Computed values

crystal & space group & case & theory & remark & result & experiment \\
\hline
PtAs2 & C2/c & - & PBE & - & heat of formation -0.30 eV/atom & PtAs2 (Pa-3): formation enthalpy -176 kJ/mol, or -0.607 eV per atom (give or take 0.051, at 298 K, from decomposition pressures by torsion effusion) \\
Bi$_3$GaSe$_3$Te$_3$ & - & two-dimensional (2D) nanosheet, same cell size and shape as Bi$_3$SbSe$_3$Te$_3$ & HSE06 & - & CBM depth below vacuum 4.77 eV & - \\
Sr$_2$Ni$_2$GeO$_7$ & No. 4 & - & r2SCAN & - & magnetic moment per atom 0.00 μB/atom & - \\
Tl$_2$InBr$_3$ & No. 65 & - & PBEsol & - & heat of formation -0.83 eV/atom & - \\
TiMoN$_2$ & No. 25 & (100) biaxial strain, ε = -1% & PBEsol & - & distance from nitrogen to the furthest atom in its first coordination sphere 2.145 Å; strain along the (100) plane normal 0.361 % & - \\
CoPd$_3$GeSi$_3$ & No. 6 & (001) biaxial strain, ε$_∥$ = +2%, ε$_⊥$ = 0 & PBEsol & - & mean NN distance 2.390 Å; minimum distance from Ge to its nearest neighbors 2.408 Å; distance from germanium to the furthest atom in its first coordination sphere 2.580 Å & - \\
RbAgF3 & Pm-3m & - & r2SCAN & - & N(E) within ~0.2 eV of E$_F$ 0.282 states/eV per atom; arithmetic mean of the Voigt and Reuss shear moduli 20.91 GPa; aggregate Young's modulus Y (VRH) 56.96 GPa; C11 107.3 GPa; C12 49.41 GPa; C44 16.79 GPa & - \\
ZnTiWO$_6$ & No. 8 & [100] axis strained uniaxially by -1% & LDA & - & unit cell dimension a 9.401 Å; unit-cell parameter b 3.705 Å; cell parameter along the c axis 6.370 Å; ρ 6.429 g/cm^3; mean NN distance 1.821 Å; minimum distance from O to its nearest neighbors 1.747 Å & - \\
GdScO3 & Pnma & - & rigid-ion Morse (force field) & - & average volume per atom 12.7 Å³ per atom & volume 12.47 Å³/atom (diffraction) \\
ZrTaNb$_4$N$_6$ & No. 156 & - & PBE & doubtful: it includes the strain energy of another functional's geometry & heat of formation -1.40 eV/atom & - \\
MoNbCN & No. 123 & - & PBEsol & - & average volume per atom 10.4 Å³ per atom & - \\
TaRuCN & No. 174 & - & PET-OMat-S (machine-learned potential) & - & minimum optical phonon frequency ω$_{min}$ at the Γ point (imaginary modes negative) -89.79 cm-1 & - \\